First-principles data

According to r2SCAN, Sc5IrAg4 [P4/mmm, No. 123] has a volume per atom of 19.2 A^3/atom.

According to r2SCAN, Ag2PtO4 [C2/m, No. 12] has a volume per atom of 12.9 A^3/atom.

According to r2SCAN, AgCoS2 [P63/mmc] has a volume per atom of 17.2 A^3/atom.

According to r2SCAN, Sc3Ru2Ga [P4/mmm, No. 123] has a volume per atom of 17.1 A^3/atom.

According to r2SCAN, orthorhombic CuTa2O6 [Pmmm] has a volume per atom of 11.8 A^3/atom.

According to r²SCAN+rVV10, IrBi4 [R-3m, No. 166] has a volume per atom of 31.8 A^3/atom. Measurements on IrBi4 (R-3m) find a volume of 31.76 Å³/atom (293 K, diffraction).

At the r2SCAN level, HoPdIn [P-62m, No. 189] shows a volume per atom of 21.4 A^3/atom.

At the r²SCAN+rVV10 level, Sr3Y3MgTe8 [R-3m, No. 166] shows a volume per atom of 34.0 A^3/atom.

According to r²SCAN+rVV10, PrAuBi2 [P4/nmm, No. 129] has a volume per atom of 27.1 A^3/atom.

At the r²SCAN+rVV10 level, LuBiCl6 [C2] shows a volume per atom of 29.6 A^3/atom.

At the r2SCAN level, Sc3Zr2TaN6 [C2/m, No. 12] shows a volume per atom of 11.4 A^3/atom.

At the r2SCAN level, Ag5Zn [R32, No. 155] shows a volume per atom of 16.8 A^3/atom.

According to r²SCAN+U, NiTcO5 [C2/c, No. 15] has a volume per atom of 14.9 A^3/atom.

At the r²SCAN+rVV10 level, C12H14N10O [P-1, No. 2] shows a volume per atom of 9.2 A^3/atom.

According to r²SCAN+rVV10, Cs2HgP2S6 [R-3m, No. 166] has a volume per atom of 26.4 A^3/atom.

According to r2SCAN, Zr4In2BN [P-3m1] has a volume per atom of 18.6 A^3/atom.

According to r2SCAN, BaInSn4 [Immm] has a volume per atom of 31.0 A^3/atom.

At the r2SCAN level, Ti3TaRu2 [P4/mmm, No. 123] shows a volume per atom of 15.4 A^3/atom.

According to r2SCAN, ThB6 [Pm-3m, No. 221] has a volume per atom of 9.9 A^3/atom. Experimentally, it has a volume of 9.80 Å³/atom (diffraction).

At the r2SCAN level, HgPbP14 [Pnma, No. 62] shows a volume per atom of 22.5 A^3/atom. In experiments on HgPbP14 (Pnma), the volume is 21.27 Å³/atom (diffraction).

According to r2SCAN, X1-Nd2SiO5 has a volume per atom of 13.8 A^3/atom.

According to r2SCAN, Ta2VRu [P4/mmm, No. 123] has a volume per atom of 15.6 A^3/atom.

According to r2SCAN, Ta5W5Mo2 [C2/m, No. 12] has a volume per atom of 16.6 A^3/atom.

At the r2SCAN level, Ti3Ga2N [P4_132, No. 213] shows a volume per atom of 13.3 A^3/atom.

According to r2SCAN, K3V5S10 [P1, No. 1] has a volume per atom of 21.7 A^3/atom.

At the r2SCAN level, LiHP2O6 [C2/c, No. 15] shows a volume per atom of 11.8 A^3/atom.

At the r2SCAN level, Na4Ag [I4_1/a, No. 88] shows a volume per atom of 32.2 A^3/atom.

According to r²SCAN+rVV10, MgCd3Br8 [R-3m, No. 166] has a volume per atom of 28.3 A^3/atom.

According to r2SCAN, Cu3GaGe [Pmmn, No. 59] has a volume per atom of 13.8 A^3/atom.

According to r2SCAN, C14 Laves phase ScTc2 [P63/mmc] has a volume per atom of 16.8 A^3/atom.

According to r2SCAN, BaSr12Ca6 [R-3, No. 148] has a volume per atom of 52.7 A^3/atom.

At the r²SCAN+rVV10 level, C4H7AgN2O3 [C2221] shows a volume per atom of 8.9 A^3/atom. In the lab, it shows a volume of 9.43 Å³/atom (296 K, diffraction).